Simulation summary

Compound	Space group	System	Theory	Remark	Result	experimental value
InAl2P2As	I-4m2	-	r²SCAN	doubtful	CBM effective mass 0.34 m_e	-
NbAl	Fd-3m	-	r²SCAN	-	frequency of the lowest Γ-point optical mode (negative values denote imaginary frequencies) 204.3 cm-1	-
Sc2SiSe	R-3m	-	PET-OMAD-S (machine-learned potential)	-	ΔEf -1.2 eV atom⁻¹	-
NbTe2Cl2	C2/m	-	rVV10	-	ΔEf -0.8 eV atom⁻¹	-
SrMg2P2	P-3m1	-	AM05	-	average volume per atom 23 Å3/atom	-
HfScIn	P4/nmm	-	r²SCAN	-	frequency of the lowest Γ-point optical mode (negative values denote imaginary frequencies) 75.15 cm-1	-
La3YSc4Sb4	I4mm	-	r²SCAN	-	density of states within about 0.4 eV of the Fermi energy 0.973 states/eV per atom	-
AuCu4	I4/m	-	r2SCAN+SOC	doubtful: it includes the strain energy of another functional's geometry	ΔEf 0.0 eV atom⁻¹	-
ScInO3	Pnma	-	r2SCAN+D3(BJ)	-	average volume per atom 12 Å3/atom	-
TaW3	Immm	(001) in-plane biaxial strain of -2%	mBEEF	-	density of states within about 0.2 eV of the Fermi energy 0.364 states/eV per atom; ⟨vF⟩ 8.442 10⁵ m/s; elastic strain energy 21.30 meV per atom; ⟨σ∥⟩ (tension positive) -11.10 GPa	-
Pb3ZnSTe2Se	Pm	uniaxial [001] strain of +1.2%	r²SCAN	-	elastic strain energy 0.373 meV per atom; uniaxial stress (tension positive) 0.316 GPa	-
Ti6Al2N	P-3m1	-	PET-OMat-S (machine-learned potential)	-	frequency of the lowest Γ-point optical mode (negative values denote imaginary frequencies) 136.8 cm-1	-
BaCa2SrTaNbO9	P3m1	-	N12	doubtful: it includes the strain energy of another functional's geometry	ΔH_mix relative to Ba3SrTaNbO9 (P3m1) and Ca3SrTaNbO9 (P3m1) 0.717 meV per atom	-
germanium	-	-	PBEsol	-	directionally averaged lattice thermal conductivity κL at 300 K 51.63 W m⁻¹ K⁻¹; average κL at 300 K (isotopically pure) 57.31 W m⁻¹ K⁻¹	thermal conductivity 0.59 W/(cm K) (diamond, 298 K)
YPtPdIn	F-43m	-	r²SCAN	-	ΔEf -1.0 eV atom⁻¹	-
GeAs2Te4	R-3m	+1.2% biaxial strain in the (0001) plane	LDA	-	average volume per atom 27 Å3/atom	-
2H-tungsten disulfide	P63/mmc	uniaxial [1-100] strain of +2%	r2SCAN+D3(BJ)	-	elastic strain energy 5.147 meV per atom; uniaxial stress (tension positive) 4.597 GPa	-
Hf2Sn	I4/mcm	-	HSE06	-	density of states within about 0.2 eV of the Fermi energy 0.252 states/eV per atom	-
BaCF	C2/m	(001) in-plane biaxial strain of -1.2%	r²SCAN	without LO-TO splitting	highest phonon wavenumber at q = 0 (without LO–TO splitting) 1908 cm-1	-
Nb4Rh	R-3m	-	MACE-MPA-0 (machine-learned potential)	-	average volume per atom 17 Å3/atom	-
Sr2MgSb2	Cmc21	uniaxial [001] strain of -2.4%	r2SCAN+SOC	-	elastic strain energy 1.672 meV per atom; uniaxial stress (tension positive) -0.631 GPa	-
Al4NAs3	Amm2	+1% biaxial strain in the (010) plane	r²SCAN	doubtful: the average over energy may be far from the value at the Fermi level itself, and can even change the other way	density of states within about 0.2 eV of the Fermi energy 0.078 states/eV per atom	-
Ti2CuAg3	P-6m2	-	r²SCAN	-	average volume per atom 16 Å3/atom	-
Si3Ge2Sn	I-4m2	at 2 GPa	HSE06	-	calculated lowest direct band-gap energy E_dir 0.758 eV	-
RhCo2Sn	P4/mmm	-	HSE06	-	magnetic moment 0.9 μB per atom	-
TaRuPtPd	Pmmm	-	PBEsol	-	density of states within about 0.2 eV of the Fermi energy 0.645 states/eV per atom; ⟨vF⟩ 3.537 10⁵ m/s; arithmetic mean of the Voigt and Reuss shear moduli 145.3 GPa; modulus of elasticity (Hill average) 372.4 GPa; Poisson's ratio (Voigt–Reuss–Hill average) 0.281; polycrystalline longitudinal elastic wave velocity vl 5.396 km s⁻¹	-
ZnCdSe2	P3m1	(3,3) superlattice	r²SCAN	-	average volume per atom 26 Å3/atom	-
SrLaRu2Ge2	P4mm	-	MS0	-	average volume per atom 23 Å3/atom	-
Ba6SiGeO2	Imm2	at 2 GPa	r²SCAN	-	calculated lowest direct band-gap energy E_dir 0.176 eV	-
scheelite-type scandium vanadate	-	(001) in-plane biaxial strain of -1.5%	evGW0@r2SCAN	-	calculated lowest direct band-gap energy E_dir 4.630 eV	unstrained ScVO4 (I41/amd): optical gap 3.49 eV (77 K, lowest band of the luminescence excitation spectrum)
PbAlBHfSe6	R3	-	HSE06	-	calculated band gap Eg 2.1 eV	-
SrIr2B2	Fddd	-	HSE12s	-	density of states within about 0.2 eV of the Fermi energy 0.115 states/eV per atom	-